Calculated properties

DFT-PBEsol run on argyrodite-type Li₆PS₅Cl finished: calculated direct gap E_g,dir = 2.147 eV; vs experimental value: band gap 3.88 eV (powder, UV-vis diffuse reflectance)
DFT (r2SCAN) run on In3Ga2AlP6 [Pm] finished: unit-cell parameter a = 5.685 Å, lattice constant b = 4.005 Å, unit cell dimension c = 12.05 Å, ρ_calc = 4.216 g/cm³, avg. NN distance r_NN = 2.408 Å, conventional unit cell angle β = 90.03 °
DFT-PBEsol run on Nb₃Co₄Ge₄ [Immm], lattice fixed to that of Hf₃Co₄Ge₄ finished: bulk modulus B = 167 GPa
r2SCAN+rVV10 run on MoPt2Se6 [C2/m] finished: E_f = -0.38 eV per atom
DFT-PBEsol run on Ga₆AlInAs₇Sb [Cm], [001] axis strained uniaxially by -0.5% finished: energy difference ΔE with respect to the unstrained lattice = 0.201 meV atom⁻¹, uniaxial stress (+ tensile, − compressive) = -0.497 GPa
MACE-MPA-0 (machine-learned potential) run on AlNi₆Ga [P4/mmm] finished: E_f = -0.36 eV per atom
DFT (LDA) run on WSe2 [P-6m2] finished: hole effective mass (harmonic mean over directions) = 0.879 mₑ; vs experimental value: WSe2 (monolayer, P63/mmc): hole mass 0.45 m_e (monolayer, temperature dependence of Shubnikov-de Haas oscillation amplitude)
hybrid DFT (HSE06) run on cubic gallium(III) nitride, [110] axis strained uniaxially by -0.8% finished: atomic volume = 11.3 Å3/atom; vs experimental value: unstrained GaN (P63mc): volume 11.52 Å³/atom (diffraction)
PET-MAD-S 1.6 (machine-learned potential) run on CsKPH₅ [Cm] finished: E_f = -0.10 eV per atom
DFT (r2SCAN) run on Cs₂LiVI₆ [P3̄m1], +3% strain along [0001], no Poisson relaxation finished: density of states within about 0.2 eV of the Fermi energy = 0.543 states/eV per atom, spin polarization around the Fermi energy = 99.96 %, largest atomic spin magnetic moment = 2.053 μB, energy difference ΔE with respect to the unstrained lattice = 2.526 meV atom⁻¹, uniaxial stress (+ tensile, − compressive) = 0.643 GPa
DFT-PBEsol run on AgAuSn [F4̄3m] finished: softest optical mode frequency at q = 0 (negative if unstable) = 111.4 cm⁻¹
DFT (r2SCAN) run on V4CuNi3 [Fmm2] finished: density of states within about 0.2 eV of the Fermi energy = 1.088 states/eV per atom